DFT results

Ti$_{2}$NbCo$_{8}$Al [Fmmm]; HSE06; density of states within about 0.4 eV of the Fermi level 0.406 states/eV per atom
In$_{3}$Al$_{4}$As$_{6}$Sb [Imm2]; HSEsol; theoretical smallest direct gap 1.014 eV
C$_{7}$H$_{7}$N$_{5}$O$_{2}$S [P-1], under an applied pressure of 1.5 GPa; OFR2; theoretical smallest direct gap 3.650 eV
TeOCl4 [I4/m], on the lattice of WOCl4; r2SCAN+rVV10; mean distance to the nearest neighbour 2.203 Å; mean distance from the Te site to its first shell of neighbours 1.946 Å
Al$_{5}$Te$_{6}$ [C2/m]; PBEsol; density of states within about 0.4 eV of the Fermi level 0.282 states/eV per atom; shear modulus (Hill average) 30.54 GPa; Young's modulus (Hill average) 76.73 GPa; Poisson's ratio (Hill average) 0.256; longitudinal speed of sound in a polycrystal 4.160 km/s; transverse speed of sound in a polycrystal 2.381 km/s
CoPt [Pnma]; r2SCAN; net magnetic moment 1.22 μB per atom [observed: CoPt (P4/mmm): saturation moment per atom 1.2 μB (magnetization)]
Ir4In3Pb3 [P2/m]; PBEsol; elastic Debye temperature 195.9 K
NiSe$_{2}$ [R-3m]; rVV10; volume 20.8 Å³ per atom [observed: NiSe2 (Pa-3): volume 17.65 Å³/atom (diffraction)]
C$_{4}$F$_{6}$ [R-3m], (0001) biaxial strain, ε = +2%; HSE06+D3; theoretical smallest direct gap 7.741 eV; energy relative to the unstrained cell -0.566 meV/atom; mean in-plane stress, positive in tension 0.322 GPa
Rh$_{3}$Ni$_{3}$Ag$_{2}$Al$_{8}$ [P4/mmm], using the Rh$_{3}$Ni$_{3}$Cu$_{2}$Al$_{8}$ cell parameters; PBEsol; density of states within about 0.4 eV of the Fermi level 0.391 states/eV per atom
Ca$_{3}$Cu$_{2}$O$_{4}$Cl$_{2}$ [I4/mmm], (100) biaxial strain, ε = +1%; PBEsol; volume 14.2 Å³ per atom
Ge$_{5}$Se$_{5}$S [Cm]; PET-OMAD-S (machine-learned potential); volume 21.5 Å³ per atom
TaCo6Cu [P4/mmm], +1% uniaxial strain along [001]; MACE-MPA-0 (machine-learned potential); energy relative to the unstrained cell 0.428 meV/atom; uniaxial stress, positive in tension 1.240 GPa
ilmenite-type ZnGeO$_{3}$ [R-3], (11-20) biaxial strain, ε = -0.75%; rigid-ion Morse (force field); volume 9.6 Å³ per atom
SrCo$_{3}$ [R-3m], using the SrCu$_{3}$ cell parameters; PBEsol; density of states within about 0.2 eV of the Fermi level 1.029 states/eV per atom; mean Fermi velocity 2.890 10⁵ m/s; spin polarisation near the Fermi level -57.68 %; largest spin moment on one atom 1.568 μB
Nb2Rh2GaBi [I-42d]; r2SCAN+rVV10; formation energy -0.42 eV per atom
CdI2-type TiTe$_{2}$, (11-20) biaxial strain, ε = -2%; optB88-vdW; volume 27.6 Å³ per atom [observed: unstrained TiTe2 (P-3m1): volume 26.76 Å³/atom (diffraction)]
Pt5NiGeSi2 [I-4m2]; r2SCAN; volume 15.4 Å³ per atom
Cu$_{7}$Sb [Fm-3m]; GFN1-xTB (tight binding); shear modulus (Hill average) 20.44 GPa; Young's modulus (Hill average) 57.33 GPa; elastic constant C11 110.8 GPa; elastic constant C12 91.45 GPa; elastic constant C44 33.57 GPa; Poisson's ratio (Hill average) 0.402
CdAl$_{2}$SnO$_{6}$ [P-3m1], (0001) biaxial strain, ε = -1%; r2SCAN+D3(BJ); lattice constant a 3.124 Å; lattice constant c 13.67 Å; density 5.476 g/cm³; mean distance to the nearest neighbour 1.899 Å; shortest distance from Al to its first shell of neighbours 1.693 Å; longest distance from Al to its first shell of neighbours 1.873 Å
Cs$_{2}$FeBrF$_{6}$ [I4/mmm], ferromagnetically ordered; PBEsol; theoretical band gap 0.20 eV
tetragonal CaTiO$_{3}$ [I4/mcm], -0.75% axial strain in the [110] direction; GW (G₀W₀@HSE06); theoretical smallest direct gap 4.433 eV [observed: unstrained CaTiO3 (orthorhombic perovskite, Pnma): smallest direct gap 3.5 eV (Gamma-Gamma, approximate)]
Co$_{2}$PtCu [P4mm], using the Co$_{2}$NiCu cell parameters; LDA; net magnetic moment 0.73 μB per atom
CsUZrTe5 [Pmma], +0.75% shear strain between [001] and [010]; HSE06; density of states within about 0.4 eV of the Fermi level 0.234 states/eV per atom; spin polarisation near the Fermi level 9.56 %; largest spin moment on one atom 1.996 μB
HfSnS$_{3}$Se [Pm]; vdW-DF2 (remark: doubtful: this method may have relaxed the cell to another structure than the given one); lowest optical phonon at the zone centre (negative if imaginary) 49.58 cm⁻¹
TiPtS$_{4}$ [I4$_{1}$md]; r2SCAN-L (remark: doubtful: it includes the strain energy of another functional's geometry); formation energy -0.71 eV per atom
tetradymite (Bi$_{2}$Te$_{2}$S) [R-3m]; r2SCAN+D3(BJ); volume 31.8 Å³ per atom [observed: volume 32.29 Å³/atom (diffraction)]
AlGaNb$_{2}$O$_{8}$ [Cm], +1% axial strain in the [001] direction; r2SCAN (remark: doubtful); mean electron effective mass 1.44 electron masses
IrCo$_{3}$CuAl$_{3}$ [P4mm]; r2SCAN; density of states within about 0.2 eV of the Fermi level 0.537 states/eV per atom; spin polarisation near the Fermi level -44.46 %; largest spin moment on one atom 1.928 μB
Au$_{4}$NiGa [Cmmm]; PBEsol; elastic Debye temperature 175.9 K
MgHg$_{2}$ZnTe$_{4}$ [Pmm2], -1% axial strain in the [001] direction; HSE06; lattice constant a 4.565 Å; lattice constant b 9.160 Å; lattice constant c 6.346 Å; density 6.266 g/cm³; mean distance to the nearest neighbour 2.736 Å; shortest distance from Te to its first shell of neighbours 2.663 Å
MgCr$_{2}$Cl$_{6}$ [C2/m]; r2SCAN; net magnetic moment 0.89 μB per atom